{"formula": "Tl2TaNbS5O", "sg": "Pmmm", "xc": "PW91", "remark": "doubtful", "density of states at the Fermi level [states/eV per atom]": 0.218}
{"formula": "ordered Sn0.25Si0.75", "sg": "R3m", "xc": "GW (G0W0 from PBE)", "calculated smallest direct gap [eV]": 0.933}
{"formula": "M'-type YTaO4", "case": "under uniaxial strain of +1% in the [010] direction", "xc": "DFT-PBE", "energy relative to the unstrained cell [meV/atom]": 0.277, "uniaxial stress, positive in tension [GPa]": 0.942}
{"formula": "BaNbO3", "sg": "Pm-3m", "case": "at 20 GPa", "xc": "PBEsol+SOC", "density of states within about 0.2 eV of the Fermi level [states/eV per atom]": 0.218}
{"formula": "CoWP", "sg": "Pnma", "xc": "DFT-PBE", "formation energy [eV per atom]": -0.45}
{"formula": "ordered Si1.5Ge1.5N4", "sg": "Cc", "xc": "r²SCAN+rVV10", "volume [Å³ per atom]": 11.3}
{"formula": "cubic BaSnO3", "sg": "Pm-3m", "case": "started as Pmmm", "xc": "MACE-MPA-0+D3(BJ) (machine-learned potential)", "Poisson's ratio (Hill average)": 0.242, "longitudinal speed of sound in a polycrystal [km/s]": 6.050, "transverse speed of sound in a polycrystal [km/s]": 3.530, "elastic Debye temperature [K]": 479.4, "experimental value": "Poisson's ratio 0.221 (polycrystal, 95% dense, ultrasonic pulse-echo), longitudinal speed of sound 6150 m/s, or 6.15 km/s (cubic, single crystal, 298 K, flux-grown), transverse speed of sound 3814 m/s, or 3.814 km/s (ceramic, 95% dense, ultrasonic pulse-echo), Debye temperature 497 K (single crystal, calorimetric, flux-grown, undoped)"}
{"formula": "Hg2ZnTe3", "sg": "C2", "xc": "DFT (LDA)", "remark": "doubtful: it includes the strain energy of another functional's geometry", "formation energy [eV per atom]": -0.10}